First-principles data

compound, symmetry, case, theory, remark, calculated E_gap [eV], experiment
hexagonal TaSi₂, -, under uniaxial strain of +1% in the [112̄0] direction, r2SCAN meta-GGA, -, 0.0, "unstrained TaSi2 (P6422): band gap 0 eV (a metal, no gap)"
CuAgHgSnTe₄, I4̄, "+2.25% (001) biaxial strain, out-of-plane dimension fixed", r2SCAN meta-GGA, -, 0.0, -
Ti4TaC5, I4/m, -, r2SCAN meta-GGA, -, 0.0, -
ScCoF₆, R3̄, -, DFT (PBEsol), -, 0.0, -
CuFe₂IO₆, R3, at the lattice parameters of CuNi₂IO₆, HSE06 hybrid DFT, -, 1.1, -
Hf₂SSe₃, P3m1, -, HSE06 hybrid DFT, -, 1.2, "Hf2SSe3 (alloy, P-3m1): band gap 1.35 eV (300 K, optical absorption edge)"
Cs₃RhF₆, R3̄, -, DD-RSH-CAM, -, 9.0, -
LiTiRhPb, F-43m, on the lattice of LiZrRhPb, rVV10, -, 0.9, -
Ag₃Mn₃VS₈, R3̄m, +1.5% equibiaxial strain in (0001), DFT (PBEsol), -, 0.0, -
Mg₂TiSiN₄, Pm, -, HSE06 hybrid DFT, -, 4.2, -
In₄Bi₂Se₉, P1̄, -, r²SCAN+rVV10, -, 0.7, -
CaPdInGe, R3m, -, AM05, -, 0.0, -
CaCdMn8As4, P2/m, -, HSE06 hybrid DFT, -, 0.0, -
In4Hf2GeO12, P1, -, HSE06 hybrid DFT, -, 3.9, -
NaLa₂TaO₆, P2₁/c, -, revTPSS, -, 4.1, -
YbI2, Pnnm, -, r²SCANh, 4f levels left out, 4.7, -
Ba₃Ga₂O₆, I4/mmm, -, DFT (PBEsol), -, 0.9, -
chalcopyrite AgAlS₂, -, 2 GPa, DFT (PBEsol), -, 1.9, "AgAlS2 (chalcopyrite, I-42d) at ambient pressure: band gap 3.13 eV"
LuNi₇O₁₂, Im3̄, -, r2SCAN meta-GGA, -, 0.0, -
C₆H₆BrN, P2₁/m, 6 GPa, RS-DDH, -, 5.4, -
chalcopyrite MgSnSb₂, -, -, ωB97X, -, 4.7, -
Pb₄GeS₅, I4, -2.4% equibiaxial strain in (001), AM05, -, 0.7, -
Cd₂STe, I4̄2d, -, DD-RSH-CAM, -, 1.7, -
CsBrF₆, R3̄m, under uniaxial strain of +3% in the [0001] direction, DD-PBE0, -, 7.7, -
Mn₃Fe₂Co₂, R3m, +1% equibiaxial strain in (0001), HSE06 hybrid DFT, -, 0.0, -
Ba₃Sc₂Bi₄, C2/m, -0.75% equibiaxial strain in (100), evGW0@r²SCAN, "doubtful: the step to a band edge, which was taken from another method's bands, may not hold here", 1.0, -
K4CdZnSn2, C2/m, C2/m order with 100% unlike pairs, PBE0, -, 1.0, -
Pb₂SiC, R3m, -, HISS, -, 0.0, -
Sr2CdAl7, P-4m2, -, OFR2, -, 0.0, -
H₆InGaN₂F₆, Cm, "+2% (001) biaxial strain, out-of-plane dimension fixed", HSE06@PBE, -, 6.7, -
VNbWRu₃, P4mm, -, TPSS, -, 0.0, -
Cs2Na2HfTe4, C222, -, PBE0, -, 3.6, -